crystal; space group; system; theory; result; experiment
Al3AuZr2; R-3m; -; r²SCAN; "lattice parameter along the a axis 5.348 Å; lattice constant c 12.84 Å; ρ 7.212 g/cm3; average nearest-neighbor distance 2.794 Å"; -
chalcopyrite ZnGeSb2; I-42d; -1.5% biaxial strain in the (001) plane; r²SCAN; "lattice parameter along the a axis 6.027 Å; lattice constant c 12.33 Å; ρ 5.658 g/cm3; average nearest-neighbor distance 2.621 Å; d_min(Ge–first shell) 2.648 Å; distance from Ge to its farthest first-shell neighbor 2.648 Å"; -
BCu2GaS4; I-4; -; HSE06; "lattice parameter along the a axis 5.185 Å; lattice constant c 9.814 Å; ρ 4.228 g/cm3; average nearest-neighbor distance 2.078 Å; d_min(Ga–first shell) 2.287 Å; distance from Ga to its farthest first-shell neighbor 2.287 Å"; -
AlGa2P3; P3m1; -; r²SCAN; "lattice parameter along the a axis 3.860 Å; lattice constant c 9.449 Å; ρ 3.533 g/cm3; average nearest-neighbor distance 2.361 Å"; -
NiSn4; I4/mmm; -; r²SCAN; "lattice parameter along the a axis 4.386 Å; lattice constant c 12.30 Å; ρ 7.487 g/cm3; average nearest-neighbor distance 2.700 Å; d_min(Sn–first shell) 2.700 Å; distance from Sn to its farthest first-shell neighbor 3.150 Å"; -
Ga2GeO4; Ama2; -2% biaxial strain in the (010) plane; r²SCAN; "lattice parameter along the a axis 8.119 Å; cell length b 9.945 Å; lattice constant c 4.976 Å; ρ 4.564 g/cm3; average nearest-neighbor distance 1.829 Å; d_min(Ga–first shell) 1.783 Å"; -
MgNbCu4; F-43m; -; r²SCAN; "lattice parameter along the a axis 6.895 Å; ρ 7.525 g/cm3; average nearest-neighbor distance 2.577 Å"; -
FeS; P4/nmm; -; r²SCAN+D3(BJ); "lattice parameter along the a axis 3.552 Å; lattice constant c 4.989 Å; ρ 4.638 g/cm3; average nearest-neighbor distance 2.144 Å; average bond length from Fe to its 4 closest atoms 2.144 Å"; a = 3.683, c = 5.034 Å (tetragonal anti-PbO type, single crystal, 298 K, powder XRD), density 4.3 g/cm³ (mackinawite, natural mineral, minor Ni, calculated from X-ray cell)